Compound	Symmetry	Case	Method	Volume [A^3/atom]	experimental value
SrC2N2O2	C2/c, no. 15	-	SevenNet-l3i5 (machine-learned potential)	15.4	-
ZrMoN2	R-3m	-	DFT (PBEsol)	10.9	-
ScSr2TaO6	Pmm2, no. 25	+1.5% uniaxial strain along [100]	PET-OMat-S (machine-learned potential)	13.8	-
ordered PbGe0.75Sn0.25	P3m1, no. 156	-	DFT (PBEsol)	32.8	-
K4Cd2CS2	P4/mmm, no. 123	at 0.5 GPa	DFT (PBE)	27.4	-
HfN	P63/mmc, no. 194	+1.5% biaxial strain in the (0001) plane	DFT (PBEsol)	11.7	unstrained HfN (Fm-3m): volume 11.53 Å³/atom (diffraction)
TaVO5	I4mm, no. 107	at 8 GPa	PET-OMAD-S (machine-learned potential)	16.1	TaVO5 (Pnma) at ambient pressure: volume 16.19 Å³/atom (diffraction)
ordered Zr0.25Hf0.5Ti0.25Se2	C222, no. 21	-	MACE-MPA-0 (machine-learned potential)	26.4	-
HfZrSnO6	P3m1, no. 156	at 7.5 GPa	DFT (PBE)	10.8	-
monoclinic BaBiO3	C2/m, no. 12	-	DFT (PBE)	17.1	volume 16.35 Å³/atom (diffraction)
Fe3CoB4	Pm	-	DFT (PBEsol)	7.7	-
beta-Sn3N4	P63/m	-3% biaxial strain in the (0001) plane	revPBE+D3(BJ)	16.4	-